Computed values

Formula	Symmetry	Case	Functional	Result	experimental value
tin zinc telluride (SnZnTe2)	R-3m, No. 166	-	PBE	density of states N(E) averaged over approximately EF ± 0.2 eV 0.321 states/eV per atom; Fermi velocity averaged over the Fermi surface 7.700 10⁵ m/s	-
SnCdSeTe	R3m, No. 160	-	LDA	lowest optical-branch frequency at the BZ center (negative for an imaginary mode) 68.61 cm-1	-
Zr-Nb-Al compound Zr2NbAl9	C2/m, No. 12	-	PBE	enthalpy of formation -0.4 eV atom⁻¹	-
hcp cadmium metal	P63/mmc, No. 194	-	PBEsol	density of states N(E) averaged over approximately EF ± 0.2 eV 0.214 states/eV per atom; Fermi velocity averaged over the Fermi surface 14.48 10⁵ m/s	-
ScNbH2	Pmmm	+1.2% biaxial strain in the (100) plane	PET-MAD-S 1.6 (machine-learned potential)	atomic volume 12 Å³/atom	-
Ga2B2N3As	Pmm2	at 3 GPa	r2SCAN+rVV10	hole effective mass mh* harmonically averaged over directions 1.127 m₀	-
ordered Mg0.5Zn0.5Se	R3m, No. 160	-	PBEsol	crystal density 4.237 g/cm³; avg. NN distance rNN 2.474 Å; length of lattice vector a 4.086 Å; cell length c 20.14 Å; average distance from the Se site to its 4 nearest neighbors 2.508 Å	-
indium scandium aluminum nitride (InScAlN3)	P3m1, No. 156	-	PET-MAD-S 1.6 (machine-learned potential)	VRH shear modulus G 62.68 GPa; Hill-averaged Young's modulus 165.9 GPa; C11 245.5 GPa; C12 109.7 GPa; C13 113.3 GPa; C33 244.9 GPa	-
Lu-Au-Cd compound Lu6AuCd	Pm-3, No. 200	at a pressure of 2 GPa	PBE	atomic volume 25 Å³/atom	-
α-germanium monotelluride	R3m, No. 160	-	HSE06	theoretical smallest direct gap 0.993 eV	-
Ba2Pd7Hg3O14	C2/m	-1.2% uniaxial strain along [001]	PBE	atomic volume 15 Å³/atom	unstrained Ba2Pd7Hg3O14 (C2/m): volume = 13.79 Å³/atom (diffraction)
AgAsSe2	P4/mmm, No. 123	-	PET-OMat-S (machine-learned potential)	enthalpy of formation 0.0 eV atom⁻¹	AgAsSe2 (phase not stated): formation enthalpy = -54.4 kJ/mol (298 K, EMF)
Lu-Co-Zn-Pb compound Lu2CoZn4Pb4	Pmm2, No. 25	-	PBE	atomic volume 22 Å³/atom	-
NbW3Se5Te3	Cm, No. 8	under biaxial strain of +1% in the (100) plane	rev-vdW-DF2	atomic volume 24 Å³/atom	-
A15 V3As	Pm-3n, No. 223	under biaxial strain of +0.5% in the (110) plane	PBEsol	E_strain 0.653 meV atom⁻¹; average of the two in-plane principal stresses (tension taken as positive) 1.869 GPa	-
Sr2ZrTiO6	Pmm2	-	PBE	lowest optical-branch frequency at the BZ center (negative for an imaginary mode) -164.9 cm-1; direction-averaged optical dielectric constant 4.940; n∞ (orientational average) 2.223	-
B1 lanthanum phosphide	-	-	PBE	enthalpy of formation -1.6 eV atom⁻¹	formation enthalpy = -72.2 kcal/mol (NaCl type)
iridium	-	-	MEAM (force field)	VRH shear modulus G 225.0 GPa; Hill-averaged Young's modulus 561.7 GPa; C11 600.5 GPa; C12 257.4 GPa; C44 269.8 GPa; ν (Hill average) 0.248	shear modulus = 210 GPa (fcc, 298 K, annealed), Young's modulus = 530 GPa (fcc, approximate), C11 = 599.47 GPa (single crystal, 298 K), C12 = 242 GPa (fcc, 298 K), C44 = 256 GPa (single crystal, 300 K), Poisson's ratio = 0.26 (fcc, 293 K)
gallium aluminum arsenide (Ga4Al3As7)	Cm, No. 8	ordering with Cm symmetry, 52% of pairs unlike	MACE-MPA-0 (machine-learned potential)	atomic volume 24 Å³/atom	-
MgZnSeTe	Pmm2, No. 25	under biaxial strain of +1% in the (001) plane	PET-OMat-S (machine-learned potential)	lowest optical-branch frequency at the BZ center (negative for an imaginary mode) 58.03 cm-1	-
Ti4GeCSn2	Pm	-	PBE	density of states N(E) averaged over approximately EF ± 0.2 eV 0.718 states/eV per atom	-
GaB3N3As	Cm, No. 8	-	PBE+D3(BJ)	crystal density 3.789 g/cm³; avg. NN distance rNN 1.567 Å; length of lattice vector a 14.01 Å; lattice constant b 2.842 Å; cell length c 5.090 Å; cell angle beta (conventional cell) 108.7 °	-
Cd5ZnS5Se	P2, No. 3	under uniaxial strain of -3% in the [001] direction	r2SCAN	hole effective mass mh* harmonically averaged over directions 0.368 m₀; E_strain 2.569 meV atom⁻¹; uniaxial stress (tension positive) -0.944 GPa	-
ScTaAl2	Pmn21	-	LAK	density of states N(E) averaged over approximately EF ± 0.2 eV 0.537 states/eV per atom	-